Simulation summary

DFT (PBE) gives a freestanding sheet of BN (under an in-plane biaxial strain of +1.6%) (remark: without LO-TO splitting) a top optical phonon of 1255 cm⁻¹.
DFT (PBE) predicts that HfGeN2 (P4/nmm) has a density of states within about 0.2 eV of the Fermi level of 0.181 states/eV per atom.
PBEsol+D3(BJ)-ATM gives YAlO3 (Imma) a mean electron mass of 0.77 electron masses.
PET-OMat-S (machine-learned potential) gives Al6SbAs5 (P3m1) a bulk modulus of 63 GPa.
DFT (PBE) predicts that ordered TiSi0.5Ge0.5 (P2/m) (-3.6% uniaxial deformation along [100]) has a lowest optical phonon at the zone centre (negative if imaginary) of 95.37 cm⁻¹.
HSE06@PBE predicts that zinc-blende BAs (biaxially strained by +0.5% in the (001) plane) has a computed smallest direct gap of 3.973 eV. As measured, unstrained BAs (zinc blende, F-43m) has a smallest direct gap of 4.12 eV (300 K, spectroscopic ellipsometry).
GW (G0W0@PBE) gives ordered In0.5Al0.5N (P3m1) (biaxially strained by +2% in the (11-20) plane) a computed smallest direct gap of 1.561 eV. In the lab, In0.5Al0.5N (alloy, wurtzite, P63mc) shows an optical gap of 2.56 eV (film, sputtered on sapphire, degenerate n-type 10^20-10^21 cm-3, Burstein-Moss shifted).
PBE+U gives MgCo3Ti4O12 (Im-3) a largest spin moment on one atom of 2.690 μB.
LAK predicts that Mg2ZrGeO6 (R3) (remark: doubtful: it includes the strain energy of another functional's geometry) has an energy of formation of -2.9 eV per atom.
PBE+U gives LiCoHf2F11 (C2/m) a net moment of 0.2 μB per atom.
PW91 gives SrZrPt2Ga2 (Imm2) (P = 0.5 GPa) a density of states within about 0.2 eV of the Fermi level of 0.600 states/eV per atom.
DFT (PBEsol) gives ordered Cs0.5Li0.5AuCl3 (I-4m2) a volume of 28 Å³ per atom.
DFT (PBEsol) predicts that a freestanding sheet of MnPSe3 (at the lattice parameters of MnPS3) has a computed band gap of 0.0 eV.
PET-OMat-S (machine-learned potential) gives Zn2STe (P-4m2) a shear modulus (Hill average) of 25.52 GPa, a Young's modulus (Hill average) of 65.72 GPa, an elastic constant C11 of 96.76 GPa, an elastic constant C12 of 19.98 GPa, an elastic constant C13 of 39.22 GPa and an elastic constant C33 of 74.17 GPa.
MS2 predicts that CoGe (Pm-3m) has a computed band gap of 0.0 eV. Measurements on CoGe (P213) find a band gap of 0 eV (metallic, no gap).
DFT (PBE) predicts that Li4AuF5 (R-3m) (on the lattice of Li4AgF5) has a computed smallest direct gap of 1.094 eV.
SevenNet-0 (machine-learned potential) gives Sr2TaSnO6 (P4/mmm) an elastic constant C44 of 51.59 GPa.
hybrid DFT (HSE06) gives ordered Hf0.25Zr0.5Ti0.25O2 (Pm) (biaxially strained by -1.5% in the (010) plane) a computed band gap of 4.7 eV.
DFT (r2SCAN) predicts that zinc-blende CdSe (F-43m) (P = 2 GPa) has a volume of 28 Å³ per atom. Measurements on CdSe (P63mc) at ambient pressure find a volume of 28.05 Å³/atom (diffraction).
PBE+D3(BJ) gives ordered WTiS0.5Se3.5 (Pm) a mean distance from the Ti site to its 6 nearest neighbours of 2.533 Å.
PET-OMat-S (machine-learned potential) gives RuPtGeSi (P21) (+3% biaxial (010) strain at constant perpendicular cell length) an energy relative to the unstrained cell of 29.41 meV/atom and a mean in-plane stress, positive in tension of 9.941 GPa.
DFT (PBE) gives ordered Ge0.5Si0.5O2 (C2221) a computed smallest direct gap of 4.412 eV.
optB88-vdW gives ordered Nb0.75Ta0.25O2 (Cmmm) (at the lattice parameters of Nb3VO8) a density of states within about 0.4 eV of the Fermi level of 0.402 states/eV per atom.
GFN1-xTB (tight binding) predicts that wurtzite AlP (+3% uniaxial deformation along [1-100]) has an energy relative to the unstrained cell of 5.904 meV/atom and a uniaxial stress, positive in tension of 2.900 GPa.
DFT (PBE) predicts that AlB2-type ScB2 (P6/mmm) (+2% uniaxial strain along [11-20]) has a lowest optical phonon at the zone centre (negative if imaginary) of 406.0 cm⁻¹.
DFT (LDA) gives MgZn2O3 (Cm) (+1.5% biaxial (001) strain at constant perpendicular cell length) a mean in-plane stress, positive in tension of 4.794 GPa.
DFT (PBE) gives ordered PbS0.5Se0.5 (R-3m) (P = 2 GPa) a volume of 27 Å³ per atom.
DFT (PBEsol) predicts that GeHf2N4 (P21/m) has a lowest optical phonon at the zone centre (negative if imaginary) of 60.28 cm⁻¹.
PET-OMat-S (machine-learned potential) predicts that LiCoOSe (R3m) has a lowest optical phonon at the zone centre (negative if imaginary) of 170.6 cm⁻¹.
DFT (LDA) gives AlN (Fm-3m) an energy relative to the wurtzite structure of 83.71 meV/atom.
mBJ gives MgLaScO4 (I4mm) a computed smallest direct gap of 4.114 eV.
DFT (PBEsol) predicts that ordered W0.25Mo0.75N (Fmm2) (+1.6% axial strain along [010] at fixed cross-section) has a computed band gap of 0.0 eV.